Computed values

Calculations on hexagonal Y2Fe3Al (space group P63/mmc) with r²SCAN+rVV10 yield a density of states within about 0.4 eV of the Fermi level of 1.036 states/eV per atom, a spin polarisation near the Fermi level of -44.92 % and a largest spin moment on one atom of 2.549 μB.

With PBEsol, we obtain for the Li_Cu defect (site 1 of 3) in orthorhombic Pt3Cu5 (space group Cmmm) (sublattice concentration 1/20) a density of states within about 0.4 eV of the Fermi level of 0.711 states/eV per atom.

With r²SCAN+D3(BJ)-ATM, we obtain for the (110) surface of cubic Rh2ZnGe (space group Fm-3m) (film thickness 6.3 Å) a surface energy of 1.55 J/m².

Calculations on CrCu8 (space group I4/mmm) with MACE-MPA-0 (machine-learned potential) yield a volume of 12.4 Å³ per atom.

Calculations on the (100) surface of tetragonal ordered CdSe0.5Te0.5 (space group P4/nmm) (film thickness 6.2 Å) with HSE06 (remark: doubtful) yield a density of states within about 0.2 eV of the Fermi level of 0.133 states/eV per atom.

With r2SCAN, we obtain for the (010) surface of orthorhombic ScNiGe (space group Pnma) (film thickness 8.1 Å) a density of states within about 0.2 eV of the Fermi level of 0.335 states/eV per atom.

Calculations on monoclinic Zn6S5Te (space group C2) with r2SCAN yield a hole mass (harmonic mean over directions) of 0.398 m_e.

Calculations on monoclinic ordered Mg0.25Zn0.75S0.5Te0.25Se0.25 (space group Pm) with RS-DDH yield a calculated band gap of 2.26 eV.

Calculations on tetragonal Ti5Co4Cu (space group P4/mmm) with r2SCAN yield a volume of 13.6 Å³ per atom.

With PBEsol, we obtain for Cd substituting for In in HfAu2In (space group Fm-3m) (1 in 8) (remark: doubtful) a substitution energy of -0.26 eV.

With SevenNet-0 (machine-learned potential), we obtain for Co substituting for V in D022 VAl3 (space group I4/mmm) (1 in 9) a substitution energy of -0.06 eV.

Calculations on orthorhombic Na2LiNb3Rh3In3 (space group Imm2) with SevenNet-l3i5 (machine-learned potential) (remark: doubtful: it relaxed to a cell whose proportions differ from the given one's by over 8%) yield a transverse speed of sound in a polycrystal of 1.813 km/s and an elastic Debye temperature of 236.1 K.

With MVS, we obtain for the In_Zn defect in tetragonal YRu2Zn2C (space group P4/mmm) (12.5% In doping) a density of states within about 0.4 eV of the Fermi level of 0.441 states/eV per atom.

Calculations on the P_Ge defect in orthorhombic Si4C3Ge (space group Amm2) (sublattice concentration 1/4) with MS2 yield a density of states within about 0.4 eV of the Fermi level of 0.086 states/eV per atom.

With HSEsol, we obtain for Ta substituting for Hf in 1T-HfTe2 (space group P-3m1) (1 in 9) a density of states within about 0.4 eV of the Fermi level of 0.233 states/eV per atom.

With HSE06, we obtain for the (11-20) surface of Ba4IrCuZn2 (space group P-6m2) (6.6 Å film) (remark: doubtful: it includes the strain energy of another functional's geometry) a surface energy of 0.50 J/m².

With LDA, we obtain for the (110) surface of orthorhombic LuNiAl2 (space group Cmcm) (film thickness 11.1 Å) a work function of 4.69 eV.

With HSE06, we obtain for orthorhombic TiNb3Ga2 (space group Cmmm) (remark: doubtful: it includes the strain energy of another functional's geometry) a formation energy of -0.32 eV per atom.

Calculations on the Ta_Hf defect in monoclinic CsRbAg2HfSe4 (space group P2) (sublattice concentration 1/4) with r2SCAN yield a lattice constant a of 6.320 Å, a lattice constant b of 6.241 Å, a lattice constant c of 7.729 Å, a mean distance from the doped site to its 4 nearest neighbours of 2.484 Å and a change in volume per atom of -0.266 %.

With r2SCAN, we obtain for the Ag_Ir defect in monoclinic Mg3Ir2Cu (space group C2/m) (sublattice concentration 1/8) a lattice constant a of 4.347 Å, a lattice constant b of 13.08 Å, a lattice constant c of 3.167 Å, a mean distance from the doped site to its 14 nearest neighbours of 2.904 Å and a change in volume per atom of 1.711 %.

With PBEsol, we obtain for the (11-20) surface of BaLaAu4 (space group P6/mmm) (7.1 Å film) (remark: doubtful) a density of states within about 0.2 eV of the Fermi level of 0.520 states/eV per atom.

With PBEsol, we obtain for Zr substituting for W (site 1 of 3) in TaNbW4Mo2 (space group P-4m2) (12.5% Zr) a density of states within about 0.4 eV of the Fermi level of 0.560 states/eV per atom.

Calculations on the Vac_Se⁰ defect (site 1 of 3) in triclinic SrAg2SiSSe3 (space group P1) (32-site supercell, all Δμ = 0 relative to the elemental phases) with rVV10 (remark: doubtful: it includes the strain energy of another functional's geometry) yield a formation energy of 1.53 eV.

When SrNb2O6 (P21/c) is measured, the volume is 13.18 Å³/atom (diffraction). Calculations on trigonal strontium metaniobate (SrNb2O6) (space group P-31m) with B1WC yield a volume of 14.1 Å³ per atom.